Compound, Symmetry, System, Method, Result, measured
BaBrClO4, No. 8, -, DFT-r2SCAN, volume 19.1 Å^3/atom, -
Ni2B, I4/mcm, -, DFT-r2SCAN, "flat-surface absorptance averaged over the solar spectrum 41 %; localized surface plasmon resonance quality factor −ε_1/ε_2 at 633 nm 0.00; reflectance (633 nm) 54 %; difference in reflectivity between polarization directions at a wavelength of 633 nm 6 points; plasma frequency anisotropy ω_p,mid/ω_p,max along the principal axes 0.82", -
RbHClF, Pmn21, -, GW (G0W0@r²SCAN), calculated bandgap energy 9.04 eV, -
BBeIr2Th, No. 107, element: Ir, "PBEsol, harmonic", "lowest zone-centre optic phonon wavenumber calculated with PBEsol (negative when imaginary) 103 cm⁻¹; highest Γ-point phonon frequency without LO-TO splitting (PBEsol) 537 cm⁻¹; lowest cell-doubling zone-boundary phonon frequency from PBEsol (imaginary frequencies given as negative) 74 cm⁻¹; largest imaginary phonon frequency from PBEsol (shown as negative, 0 if none) 0 cm⁻¹; maximum phonon frequency (PBEsol) 548 cm⁻¹; average phonon frequency (PBEsol) 264 cm⁻¹", -
IrLi3, No. 225, -, DFT-PBE, volumetric mass density 6.64 g cm⁻³; formation energy ΔE_cp relative to the most competing phases 170 meV per atom; E_coh per atom 2.99 eV atom⁻¹; electronic DOS g(E_F) 0.20 per eV per atom, -
CuOSeY, No. 129, -, HSE06+D3, calculated smallest direct gap 2.66 eV; volumetric mass density 6.58 g cm⁻³; formation energy ΔE_cp relative to the most competing phases -34 meV per atom, "optical gap 2.58 eV (polycrystal, bulk sample)"
Cu4S4Ti, No. 121, -, r²SCAN+rVV10, volumetric mass density 4.68 g cm⁻³; formation energy ΔE_cp relative to the most competing phases -39 meV per atom; E_coh per atom 4.47 eV atom⁻¹, -
Cs2I5Li3, No. 12, -, r²SCAN+rVV10, net spin moment 0.00 μB per atom, -
NaSbTe2, No. 43, -, DD-r²SCANH with spin-orbit coupling, calculated bandgap energy 1.15 eV, "NaSbTe2 (alloy, Fm-3m): band gap 0.47 eV"
MgScZr2, No. 156, -, DFT-r2SCAN, volume 23.8 Å^3/atom, -
NaCl-type AsPa, -, -, isotropic Eliashberg theory in PBEsol, superconducting transition temperature from isotropic Eliashberg theory 0.0 K, -
C8N6Zn, No. 53, -, r²SCAN+rVV10, formation energy from the elements 0.38 eV atom⁻¹, -
BNaO4Si, No. 173, -, r²SCAN+rVV10, volumetric mass density 2.96 g cm⁻³; formation energy ΔE_cp relative to the most competing phases 10 meV per atom; E_coh per atom 6.13 eV atom⁻¹, -
BrCl2, Cmce, -, r²SCAN+rVV10, volumetric mass density 3.01 g cm⁻³; formation energy ΔE_cp relative to the most competing phases 25 meV per atom; E_coh per atom 1.50 eV atom⁻¹, -
B2Nb3O12Rb3, No. 157, -, DFT-r2SCAN, ion-clamped dielectric constant 4.09; lowest zone-center optical phonon frequency 81 cm⁻¹; maximum phonon frequency ω_max at Γ (with NAC) 1372 cm⁻¹, -
Cr3InSe6, No. 148, -, DFT-r2SCAN, "m*_DOS,e 2.22 m0; smallest principal value of the conduction-band effective mass tensor 0.71 m0; effective electron mass m_n* in the direction of largest mass 1.20 m0; interband spacing to the next-higher band at the electron band edge 1.07 eV; hole density-of-states effective mass 0.48 m0; minimum eigenvalue of the hole effective-mass tensor 0.35 m0", -